First-principles data

HSE06 predicts that beta-zirconium(II) iodide has a theoretical least direct gap of 0.75 eV. In the lab, it shows a band gap of 0.1 eV (β (WTe2 type), approximate, electrical). HSE06 predicts that AgCdF3 (space group R3c) has a theoretical least direct gap of 3.13 eV. HSE06 predicts that defect chalcopyrite cadmium aluminum sulfide has a theoretical least direct gap of 4.00 eV. Measurements on it find a band gap of 3.82 eV (single crystal, 295 K, transmittance and reflectance). HSE06 gives ZnBe2MoN4 (space group P21) a theoretical least direct gap of 3.42 eV. HSE06 predicts that KYS2 (space group P63mc) has a theoretical least direct gap of 4.20 eV and a density of 3.06 g/cm³. HSE06 gives lithium perchlorate (space group F-43m) a theoretical least direct gap of 7.82 eV, a density of 1.51 g/cm³ and an energy above competing phases of 108 meV/atom. When LiClO4 (orthorhombic, Pnma) is measured, the density is 2.43 g/cm³ (293 K). PBE predicts that Ag2Ba9As2S7 (space group R3m) has a theoretical least direct gap of 0.12 eV. HSE06 gives Ga2Se2S (space group Cc) a theoretical least direct gap of 2.68 eV.